Simulation summary

1. ordered MgTe0.8S0.2 (I-4m2): r²SCAN+rVV10 K0 42 GPa
2. TiNiSi-type LaPdSn(2 0 1) slab: r²SCAN (remark: perhaps lowered by a distortion) surface energy γ 0.99 J/m2
3. TiVAl2(1 0 2) slab (P4/mmm): r²SCAN surface energy γ 1.70 J/m2
4. Sr4BiNTe (P4/nmm): r²SCAN+rVV10 crystallographic density Dx 5.27 g/cm^3, energy relative to the most stable decomposition products 32 meV per atom, cohesive energy per atom 3.85 eV/atom
5. stannite CuZn2GaSe4 (I-42m), temperature: 300: HSE HSE06 lattice thermal conductivity κ_lat in the c direction at room temperature from the phonon Boltzmann equation 9.26 W/m·K
6. GaCrTeO6 (P42nm): r²SCAN+U formation energy -1.84 eV/atom
7. LiSrSb (Pnma): r²SCAN+rVV10 atomic volume 27.1 Å³ per atom [expt.: volume = 27.29 Å³/atom (diffraction)]
8. K3NbO4 (I-42m): HSE net magnetization 0.00 μB/atom
9. NaTlS2 (R-3m): r²SCANh formation energy -0.69 eV/atom
10. Zr6Ti12O(01-12) slab (R-3m): r²SCAN work function Φ 3.38 eV
11. Cs4IrO4 (C2/m): r²SCAN phonon mean free path at which the normalized cumulative κL reaches 0.5 (BTE with r2SCAN, T = 300 K) 8.5 nm, proportion of heat-carrying phonon scattering due to four-phonon interactions in an r2SCAN BTE calculation at room temperature 14.1 %
12. BaCoTeO6 (P312): r²SCAN phonon mean free path at which the normalized cumulative κL reaches 0.5 (BTE with r2SCAN, T = 300 K) 21.2 nm, proportion of heat-carrying phonon scattering due to four-phonon interactions in an r2SCAN BTE calculation at room temperature 5.5 %